At the r2SCAN meta-GGA level, GeHfO<sub>4</sub> [#65] shows a calculated lowest direct band-gap energy E<sub>dir</sub> of 2.263 eV.
According to HSE06 hybrid DFT, ScAlO<sub>3</sub> [#11] (+3% equibiaxial strain in (100), other strain components zero) has a calculated lowest direct band-gap energy E<sub>dir</sub> of 6.540 eV.
At the r2SCAN meta-GGA level, Mg<sub>2</sub>BiSbO<sub>6</sub> [#148] shows a calculated lowest direct band-gap energy E<sub>dir</sub> of 3.224 eV.
At the DFT (PBEsol) level, Cd4SSeTe2 [R3m, rhombohedral] (remark: doubtful: the gap is so narrow that the bands may be crossed or inverted) shows a calculated lowest direct band-gap energy E<sub>dir</sub> of 0.034 eV.
According to HSE06 hybrid DFT, CdZn2SSe2 [Cm] (+2% uniaxial strain along [100]) has a calculated lowest direct band-gap energy E<sub>dir</sub> of 2.042 eV.
According to HSE06 hybrid DFT, BiNbO4 [C2/c] (-1% biaxial strain in the (001) plane) has a calculated lowest direct band-gap energy E<sub>dir</sub> of 3.842 eV. As measured, unstrained BiNbO4 (P-1) has a band gap of 3.36 eV (powder, diffuse reflectance).
At the rVV10 level, Sn<sub>3</sub>SeS<sub>5</sub> [#156] (+1.5% equibiaxial strain in (0001), other strain components zero) shows a calculated lowest direct band-gap energy E<sub>dir</sub> of 0.691 eV.
At the AK13 level, InGaN<sub>2</sub> [#31] shows a calculated lowest direct band-gap energy E<sub>dir</sub> of 1.176 eV. As measured, In0.5Ga0.5N (alloy, wurtzite, P63mc) has a band gap of 1.75 eV (film, 295 K, optical absorption).
According to M05-2X, Ca<sub>3</sub>SnSe<sub>4</sub> [#65] has a calculated lowest direct band-gap energy E<sub>dir</sub> of 4.700 eV.
According to PBEsol+D3(BJ), Ga<sub>2</sub>Al<sub>2</sub>As<sub>3</sub>Sb [#35] (+3% strain along the [010] axis, no transverse cell relaxation) has a calculated lowest direct band-gap energy E<sub>dir</sub> of 0.170 eV.
According to HSE06 hybrid DFT, NaBe4P3 [R-3m] has a calculated lowest direct band-gap energy E<sub>dir</sub> of 2.817 eV.
According to HSE06 hybrid DFT, cubic Ba<sub>2</sub>BiTaO<sub>6</sub> has a calculated lowest direct band-gap energy E<sub>dir</sub> of 3.663 eV. Experimentally, Ba2BiTaO6 (R-3) has a band gap of 3.2 eV (film, 40 nm, optical absorption).
According to DFT-LDA, BeCdSeTe [#25] (+1.5% uniaxial strain parallel to [001]) has a calculated lowest direct band-gap energy E<sub>dir</sub> of 0.769 eV.
At the r2SCAN+rVV10+SOC level, Pb2Hg4Se3S3 [P1] shows a calculated lowest direct band-gap energy E<sub>dir</sub> of 1.415 eV.
At the HSE06 hybrid DFT level, Li<sub>2</sub>MgGeTe<sub>4</sub> [#82] shows a calculated lowest direct band-gap energy E<sub>dir</sub> of 2.164 eV and a hole effective mass m<sub>h</sub>* harmonically averaged over directions of 0.431 m₀.
According to DFT (PBEsol), In2TaNbO8 [P2] has a calculated lowest direct band-gap energy E<sub>dir</sub> of 3.547 eV.
According to GW (G0W0@PBE), Rb2ZrBr5I [I4mm] has a calculated lowest direct band-gap energy E<sub>dir</sub> of 4.447 eV.
At the DFT (PBEsol) level, MgSnP<sub>2</sub>O<sub>8</sub> [#12] shows a calculated lowest direct band-gap energy E<sub>dir</sub> of 3.017 eV.
According to r2SCAN meta-GGA, wurtz-stannite AgCd<sub>2</sub>GaSe<sub>4</sub> has a calculated lowest direct band-gap energy E<sub>dir</sub> of 0.990 eV. As measured, AgCd2GaSe4 (Pmn21) has a band gap of 1.7 eV (293 K, optical absorption edge).
According to r2SCAN0, MgO2 [Cmcm] has a calculated lowest direct band-gap energy E<sub>dir</sub> of 6.259 eV. Experimentally, MgO2 (Pa-3) has an optical gap of 4.41 eV (nanostructure, UV-Vis absorption).
According to DD-PBE0, LiZrPtGa [#216] ((001)-plane biaxial strain: +1.5%) has a calculated lowest direct band-gap energy E<sub>dir</sub> of 1.924 eV.
According to r2SCAN meta-GGA, CdScAsS [#160] has a calculated lowest direct band-gap energy E<sub>dir</sub> of 2.169 eV.
At the TPSSh level, Pb<sub>2</sub>SeTe [#164] shows a calculated lowest direct band-gap energy E<sub>dir</sub> of 1.464 eV. In the lab, PbSe0.5Te0.5 (alloy, Fm-3m) shows a band gap of 0.3 eV (300 K, optical gap).
According to DFT-LDA, Na<sub>2</sub>YBiO<sub>4</sub> [#10] (at 2.5 GPa) has a calculated lowest direct band-gap energy E<sub>dir</sub> of 2.377 eV.
According to DFT (PBEsol), SrTlO<sub>6</sub>I [#149] has a calculated lowest direct band-gap energy E<sub>dir</sub> of 1.734 eV.
According to AK13, wurtzite SiC ([1-100], [0001] shear strain component = +3%) has a calculated lowest direct band-gap energy E<sub>dir</sub> of 4.886 eV. In the lab, unstrained SiC (cubic, F-43m) shows a smallest direct gap of 6.0 eV (300 K).
At the HISS level, PbCdSnS<sub>3</sub> [#156] ((0001)-plane biaxial strain: +0.75%) shows a calculated lowest direct band-gap energy E<sub>dir</sub> of 1.106 eV, an elastic strain energy of 0.850 meV/atom and an average in-plane stress (σ<sub>xx</sub> + σ<sub>yy</sub>)/2 (tensile > 0) of 0.765 GPa.
According to HSE06 hybrid DFT, Al<sub>2</sub>SbBi [#122] has a calculated lowest direct band-gap energy E<sub>dir</sub> of 1.223 eV.
At the M08-HX level, KLi2P [R3m] shows a calculated lowest direct band-gap energy E<sub>dir</sub> of 2.465 eV.
According to HSE03+SOC, Lu2GeMoO8 [I-4] has a calculated lowest direct band-gap energy E<sub>dir</sub> of 3.812 eV.
According to HSE12s, Ge<sub>5</sub>SSe<sub>2</sub>Te<sub>2</sub> [#8] has a calculated lowest direct band-gap energy E<sub>dir</sub> of 0.774 eV.
At the HISS level, Ge<sub>5</sub>Si<sub>3</sub> [#160] shows a calculated lowest direct band-gap energy E<sub>dir</sub> of 1.676 eV.